First-principles data

With r²SCAN+D4, we obtain for SrCdS$_{2}$O$_{8}$ (R$\bar{3}$) (lattice fixed to that of SrMgS$_{2}$O$_{8}$) (remark: without LO-TO splitting) a highest phonon wavenumber at q = 0 (without LO–TO splitting) of 1193 1/cm. Calculations on SrCa$_{2}$Au (P4mm) with HSE06 hybrid DFT yield a theoretical energy band gap of 0.00 eV. Calculations on rock-salt strontium oxide (Fm$\bar{3}$m) (biaxial ε$_{∥}$ = -1.2%, (110) plane) with HSE06 hybrid DFT yield a theoretical E$_{g}$^dir of 4.828 eV. When unstrained SrO (NaCl structure, Fm-3m) is measured, the smallest direct gap is 5.79 eV (2 K, at X). Calculations on O1-nickel dioxide (uniaxial strain ∥ [1$\bar{1}$00]: +0.8%) with M06-SX yield a theoretical energy band gap of 3.07 eV. Calculations on TaMoRuPt (Pmmm) with DFT-LDA yield a volume per atom of 14.8 Å³/atom. Calculations on ordered Hg$_{0.5}$Zn$_{0.5}$O (I$\bar{4}$2d) with HSE06 hybrid DFT yield a theoretical E$_{g}$^dir of 0.281 eV. Calculations on CsYTe$_{2}$ (R3m) with optB88-vdW yield a theoretical E$_{g}$^dir of 1.735 eV. Calculations on B$_{2}$NP (Pmc2$_{1}$) (under biaxial strain of +3.6% in the (001) plane, other dimensions fixed) with DFT (PBEsol) yield an elastic strain energy of 40.02 meV atom⁻¹ and an average in-plane stress (σ$_{xx}$ + σ$_{yy}$)/2 (tensile > 0) of 19.37 GPa. Calculations on BeCdSe$_{2}$ (P$\bar{4}$m2) with B3PW91 yield a theoretical energy band gap of 2.82 eV. Calculations on HgMn$_{3}$STe$_{3}$ (Amm2) with AM05 (remark: not the ground state) yield a N(E) within ~0.2 eV of E$_{F}$ of 0.221 states/eV per atom, a spin polarisation in the vicinity of the Fermi level of -5.75 % and a maximum spin magnetic moment on a single atom of 4.284 Bohr magnetons. Calculations on CrMo (Fd$\bar{3}$m) with DFT (PBEsol) yield a G$_{VRH}$ of 120.8 GPa, a Young's modulus (Voigt–Reuss–Hill average) of 315.6 GPa, an elastic modulus C$_{11}$ of 490.7 GPa, an elastic modulus C$_{12}$ of 161.4 GPa, an elastic modulus C$_{44}$ of 98.05 GPa and a ν$_{VRH}$ of 0.306. Calculations on CdSe (cadmium selenide) (P4$_{2}$/mnm) with Stillinger-Weber (force field) yield a volume per atom of 30.1 Å³/atom. When CdSe (P63mc) is measured, the volume is 28.05 Å³/atom (diffraction). With LDA (VWN), we obtain for VPtS$_{2}$Se$_{2}$ (P3m1) a N(E) within ~0.2 eV of E$_{F}$ of 0.403 states/eV per atom, a spin polarisation in the vicinity of the Fermi level of 64.82 % and a maximum spin magnetic moment on a single atom of 1.077 Bohr magnetons. Calculations on LiAg$_{2}$Si (Fm$\bar{3}$m) with DFT (PBEsol) yield a lowest zone-center optical phonon frequency (negative if imaginary) of 104.3 1/cm, an electron-phonon interaction constant lambda of 0.327 and an electronic MFP λ$_{e}$ (T = 300 K) of 14.96 nm. Calculations on KRbSe (F$\bar{4}$3m) with BEEF-vdW yield a G$_{VRH}$ of 6.99 GPa, a Young's modulus (Voigt–Reuss–Hill average) of 18.02 GPa, an elastic modulus C$_{11}$ of 25.78 GPa, an elastic modulus C$_{12}$ of 8.37 GPa and an elastic modulus C$_{44}$ of 6.04 GPa. With DFT (PBEsol), we obtain for ordered Mg$_{0.5}$Zn$_{0.5}$Te (R3m) a volume per atom of 30.6 Å³/atom.